- hcp Ru (space group P63/mmc), Ag substituting for Ru, 4.17% Ag: DFT-HSE06 average DOS within approximately ±0.4 eV of the Fermi level 0.682 states/eV per atom
- MnGeCl₄ (space group C2/m): DFT-HSE06 (remark: doubtful: it includes the strain energy of another functional's geometry) enthalpy of formation -1.17 eV per atom
- gold (space group C2/m), copper at a substitutional site (site 2 of 2), 1 out of 27: DFT (LDA) (remark: doubtful: it includes the strain energy of another functional's geometry) substitution energy E_sub 0.12 eV
- SrCaGaSi (space group Amm2), neutral silicon-on-gallium antisite, 28-atom cell, chemical potentials of the pure elements: DFT-r2SCAN formation energy E_f -0.06 eV
- Ga₈TeSe₄S₃ (space group P3m1), lead substitutional on gallium (site 1 of 8), 1 out of 24: DFT (LDA) (remark: doubtful: it includes the strain energy of another functional's geometry) substitution energy E_sub 1.56 eV
- ω-tantalum metal (space group P6/mmm): DFT-r2SCAN atomic volume 18.5 Å^3/atom; vs expt.: Ta (P-421m): volume = 18.44 Å³/atom (295 K, diffraction)
- Pd7AlGe2 (space group I4/mmm), (100) surface, 4.0 Å film: DFT-PBEsol surface formation energy 1.55 J/m^2
- AuAg3 (space group I4/mmm), neutral Ag vacancy (site 1 of 2), 32-atom cell: DFT-r2SCAN average DOS within approximately ±0.4 eV of the Fermi level 0.257 states/eV per atom